{"formula": "AgCu2", "sg": "#164", "xc": "vdW-DF-cx", "atomic volume [Å^3/atom]": 13.4}
{"formula": "Cs4CdPb3Br12", "sg": "#229", "case": "+1.2% biaxial strain parallel to (001)", "xc": "DFT (r2SCAN)", "calculated smallest direct gap [eV]": 2.831}
{"formula": "TiVMoSi6", "sg": "#3", "xc": "PET-MAD-S 1.6 (machine-learned potential)", "lowest optical phonon frequency at Γ (imaginary shown as negative) [cm⁻¹]": 184.3}
{"formula": "InPNi2O6", "sg": "#146", "xc": "HSEsol", "calculated band gap [eV]": 3.38}
{"formula": "CsLuC2O6", "sg": "#15", "case": "under uniaxial strain of +1% in the [100] direction", "xc": "DFT (PBEsol)", "electron effective mass m* [m_0]": 1.04}
{"formula": "WMoSe4", "case": "nanosheet", "xc": "DFT (PBE)", "calculated band gap [eV]": 1.55}
{"formula": "Rb2Ni3S4", "sg": "#69", "xc": "SevenNet-0 (machine-learned potential)", "atomic volume [Å^3/atom]": 23.3}
{"formula": "MnNi", "sg": "P-6m2", "xc": "DFT (r2SCAN)", "remark": "not the ground state; doubtful; without LO-TO splitting", "highest phonon wavenumber at q = 0 (without LO–TO splitting) [cm⁻¹]": 309}
{"formula": "WS2", "case": "nanosheet, +2% in-plane biaxial strain", "xc": "hybrid DFT (HSE06)", "ionisation energy [eV]": 6.17}
{"formula": "In2GaN3", "sg": "P3m1", "xc": "PET-OMAD-S (machine-learned potential)", "formation enthalpy [eV/atom]": -0.15}
{"formula": "MoTeSe", "sg": "#160", "case": "+2% biaxial strain parallel to (0001)", "xc": "r²SCAN+rVV10", "ΔE vs. the undeformed cell [meV atom⁻¹]": 10.02, "average in-plane stress (tensile positive) [GPa]": 3.421}
{"formula": "Ir2Co5Ni", "sg": "#12", "case": "under uniaxial strain of +1.6% in the [100] direction", "xc": "DFT-LDA", "calculated band gap [eV]": 0.00}
{"formula": "AlInPAs", "sg": "R3m", "case": "-0.8% biaxial strain in the (11-20) plane", "xc": "GFN1-xTB (tight binding)", "ΔE vs. the undeformed cell [meV atom⁻¹]": -0.534, "average in-plane stress (tensile positive) [GPa]": 0.281}
{"formula": "diamond (C)", "case": "under uniaxial strain of -1% in the [001] direction", "experimental value": "unstrained C (Fd-3m): volume 5.67 Å³/atom (303 K, diffraction)", "xc": "LCBOP (force field)", "atomic volume [Å^3/atom]": 5.6}
{"formula": "Na2S", "sg": "#194", "case": "external pressure of 2 GPa", "experimental value": "Na2S (Fm-3m) at ambient pressure: volume 23.39 Å³/atom (diffraction)", "xc": "DFT (PBE)", "atomic volume [Å^3/atom]": 19.4}
{"formula": "Al3PAs2", "sg": "#156", "xc": "r²SCAN+D3(BJ)", "calculated smallest direct gap [eV]": 2.791}